Simulation summary

LaAuSb$_{2}$ (P4/nmm) by DFT-LDA => length of lattice vector a 4.395 Å, length of lattice vector c 10.234 Å; vs experiment: a = 4.436, c = 10.432 Å (diffraction)
tetragonal Mo5Si3 (I4/mcm) by MS2 => length of lattice vector a 9.623 Å, length of lattice vector c 4.882 Å; vs experiment: a = 9.642, c = 4.909 Å
Dy$_{4}$GaSbS$_{9}$ (Aea2) by optB88-vdW => length of lattice vector a 13.524 Å, b lattice parameter 13.845 Å, length of lattice vector c 14.067 Å; vs experiment: a = 13.476, b = 13.81, c = 14.011 Å (293 K, diffraction, on the paper's own axes)
Zn$_{2}$PN$_{3}$ (Cmc2$_{1}$) by HSE => length of lattice vector a 9.356 Å, b lattice parameter 5.459 Å, length of lattice vector c 4.922 Å; vs experiment: a = 9.418, b = 5.44, c = 4.948 Å (powder X-ray diffraction, on the paper's own axes)
zinc-blende copper monochloride by GGA-PBEsol => length of lattice vector a 5.296 Å; vs experiment: a = 5.41 Å (zincblende (B3), 298 K)
hexagonal dipalladium silicide by SCAN => length of lattice vector a 6.419 Å, length of lattice vector c 3.493 Å; vs experiment: a = 6.493 Å (Fe2P type)
chalcopyrite copper thiogallate by r²SCAN+D3 => length of lattice vector a 5.291 Å, length of lattice vector c 10.459 Å; vs experiment: a = 5.348, c = 10.483 Å (chalcopyrite)
CsCl-type ScAl by r²SCANh => length of lattice vector a 3.365 Å; vs experiment: a = 3.45 Å (CsCl type, 298 K)
cadmium tin diphosphide chalcopyrite by GGA-PBEsol => length of lattice vector a 5.884 Å, length of lattice vector c 11.563 Å; vs experiment: a = 5.9, c = 11.513 Å (X-ray diffraction)
WCl4 (C2/m) by r²SCAN => length of lattice vector a 12.201 Å, b lattice parameter 6.468 Å, length of lattice vector c 8.288 Å, lattice parameter β 130.68 deg; vs experiment: a = 11.782, b = 6.475, c = 8.062 Å (single crystal, single-crystal X-ray diffraction, on the paper's own axes)
L12 LaPd$_{3}$ (Pm$\bar{3}$m) by HSE06+D3 => length of lattice vector a 4.113 Å; vs experiment: a = 4.228 Å (diffraction)
layered LiVO$_{2}$ (R$\bar{3}$m) by HSE => length of lattice vector a 2.915 Å, length of lattice vector c 14.520 Å; vs experiment: a = 2.83, c = 14.87 Å (298 K)